DFT results

At the CHGNet 0.3.0+D3(BJ) (machine-learned potential) level, cubic Xe (xenon) in Fm-3m (under an applied pressure of 4 GPa) shows a Voigt–Reuss–Hill shear modulus of 4.35 GPa, a Young's modulus (Voigt–Reuss–Hill average) of 12.58 GPa, a c11 of 41.46 GPa, a c12 of 37.85 GPa, a c44 of 7.73 GPa and a polycrystalline Poisson's ratio ν (Hill average) of 0.446.
At the PET-MAD-S 1.6 (machine-learned potential) level, triclinic GeHf2In4O12 in P1 shows a Voigt–Reuss–Hill shear modulus of 73.26 GPa, a Young's modulus (Voigt–Reuss–Hill average) of 194.8 GPa, a polycrystalline Poisson's ratio ν (Hill average) of 0.329, a longitudinal wave speed cL in a polycrystal of 6.024 km s⁻¹, a shear sound speed (polycrystalline) of 3.039 km s⁻¹ and a Debye temperature from elastic constants of 444.2 K.
According to rev-vdW-DF2, zinc-blende GaSb in F-43m has a Voigt–Reuss–Hill shear modulus of 27.72 GPa, a Young's modulus (Voigt–Reuss–Hill average) of 68.54 GPa, a ΔE relative to the WZ phase of -14.75 meV/atom, a polycrystalline Poisson's ratio ν (Hill average) of 0.236, a Vickers hardness (empirical model) of 4.186 GPa and a longitudinal wave speed cL in a polycrystal of 3.899 km s⁻¹. Experiment gives it a shear modulus of 34.2 GPa (isotropic average of measured elastic constants), a Young's modulus of 76 GPa (sphalerite), a Poisson's ratio of 0.31 (zincblende), a Knoop hardness of 448 kgf/mm² (zincblende, 300 K) and a longitudinal speed of sound of 4.26 km/s (298 K).
According to MEAM (force field), orthorhombic FeMn5 in Cmmm has a Voigt–Reuss–Hill shear modulus of 41.51 GPa, a Young's modulus (Voigt–Reuss–Hill average) of 113.4 GPa, a polycrystalline Poisson's ratio ν (Hill average) of 0.366, a longitudinal wave speed cL in a polycrystal of 5.153 km s⁻¹, a shear sound speed (polycrystalline) of 2.369 km s⁻¹ and a Debye temperature from elastic constants of 343.6 K.